Computed values

[DFT-r2SCAN] orthorhombic LiMgTa₄O₁₂ (Cmmm): formation energy from the elements = -2.91 eV atom⁻¹
[r2SCAN+rVV10] LuHfH4 (P4/mmm): D_calc = 10.63 g/cc, ΔE vs. competing phases = -12 meV/atom, crystal binding energy relative to isolated atoms = 4.12 eV atom⁻¹, Fermi-level density of states = 0.12 per eV per atom
[r2SCAN+rVV10] monoclinic CsPaO₃(001) surface (C2/m): ionisation energy = 4.18 eV
[DFT-r2SCAN] tetragonal ThNi₂Si₂ (I4/mmm), H at an interstitial site (Hᵢ): binding energy of an extra hydrogen atom to the host lattice = -0.23 eV, V(host + one H atom) − V(host) = 2.1 Å³, change in total magnetic moment of the cell on adding one H atom = 0.00 μ_B
[BEEF-vdW against the same mixture] orthorhombic ordered Ba₀.₅Sr₀.₅Al₃ (Pmm2), compare: mixture: ΔE vs. competing-phase mixture (BEEF-vdW) = 28 meV/atom
[VASP (PBE)] TiC/HfO₂ (2.2 nm)/SiO₂ (0.4 nm) gate stack with 3 vacancies in the oxygen plane, 4 vacancies in the contact plane and 1 N plus 2 O in the second plane: threshold voltage (Vt) = -0.338 V, channel sheet density N_s = 20.9 10¹²/cm², effective metal work function = 3.86 eV
[DFT-HSE06] LaYS3 (Pnma): calculated band gap = 3.26 eV; vs expt.: LaYS3 (P21/m): band gap = 2.0 eV (at an unstated temperature)
[HSE (33% exact exchange) defect energies in mass action] ZnTe doped to 10^17.9 cm⁻³ with phosphorus and grown at 750 °C with the anion chemical potential a fraction 0.55 of the way from the anion-poor to the anion-rich limit: base-10 logarithm of the hole concentration per cm³ = 17.78, log10 of the compensating charge concentration in cm⁻³ = 12.01
[VASP (PBEsol)] Ge with 50% Si, doped with 10^19.5 cm⁻³ Ga, grown at 850 °C (remark: an upper limit): log10 of the compensating charge concentration in cm⁻³ = 12
[DFT-r2SCAN] rhombohedral CuAlGe (R-3m): net magnetization = 0.00 μB/atom
[r2SCAN+D4] PtS2 (P21/c): calculated isolated monolayer bandgap = 2.22 eV
[r2SCAN+rVV10] cubic AgAl₅S₈ (P4₃32): formation energy from the elements = -1.10 eV atom⁻¹
[HSE06, with the vacuum from r2SCAN+rVV10] tetragonal CuBe₂AlTe₄(110) surface (P-42m): ionisation energy calculated with HSE06 = 5.42 eV, HSE06 electron affinity = 3.44 eV
[VASP (HSE06 on PBE+U geometries)] Ca in a 4 nm thick Ga₂₂In₁₄N₃₆ layer: defect level above the VBM = 0.4943 eV, log10 of the Shockley–Read–Hall lifetime = -4.04 s, internal quantum efficiency η_int at J = 1000 A·cm⁻² = 40.0 %
[r2SCAN+rVV10] monoclinic In₃SnBr₅ (P2₁/m): net magnetization = 0.00 μB/atom
[band alignment (HSE06, as a correction to r2SCAN+rVV10)] geikielite (MgTiO3) (R-3), (10-14) surface, against: Si: HSE06 conduction-band discontinuity E_c − E_c(Si) = 1.24 eV, energy barrier for hole transfer from silicon calculated with the HSE06 hybrid functional = 2.95 eV, HSE06 carrier barrier min(ΔE_c, ΔE_v) from Si = 1.24 eV
[r2SCAN+rVV10] tetragonal NaAlPo₂ (I4/mcm): formation energy from the elements = -0.58 eV atom⁻¹
[DFT-HSE06] α-titanium nitride bromide: calculated lowest direct bandgap = 1.60 eV
[DFT-r2SCAN] monoclinic LiGa₃O₅ (C2/m): D_calc = 5.59 g/cc, ΔE vs. competing phases = 141 meV/atom, crystal binding energy relative to isolated atoms = 4.72 eV atom⁻¹
[HSE06, with the vacuum from r2SCAN+rVV10] monoclinic Tl₃SbTeS₂(22-1) surface (Cm): ionisation energy calculated with HSE06 = 4.37 eV, hybrid-functional (HSE06) electron affinity at the most stable facet = 3.79 eV
[r2SCAN+rVV10] rhombohedral ordered AgBr₀.₅Cl₀.₅ (R-3m): D_calc = 6.20 g/cc, ΔE vs. competing phases = 3 meV/atom, crystal binding energy relative to isolated atoms = 2.83 eV atom⁻¹
[DFT-r2SCAN] tetragonal ErRh₂B₂C (I4/mmm) (remark: 4f levels left out): calculated band gap = 0.00 eV
[DD-RSH-CAM] NaLiCl2 (R-3m): calculated band gap = 9.19 eV
[a learned potential, on a structure that the potential relaxed and DFT didn't] Li13Al5GeO16 (P1): V_MLIP (MLIP-relaxed geometry, not DFT-relaxed) = 9.60 Å³/atom, ΔE_f with both energy and relaxation from an ML potential instead of DFT = -2.696 eV atom⁻¹, ML-potential decomposition energy (negative if stable, structure relaxed by the potential and not by DFT) = 38 meV/atom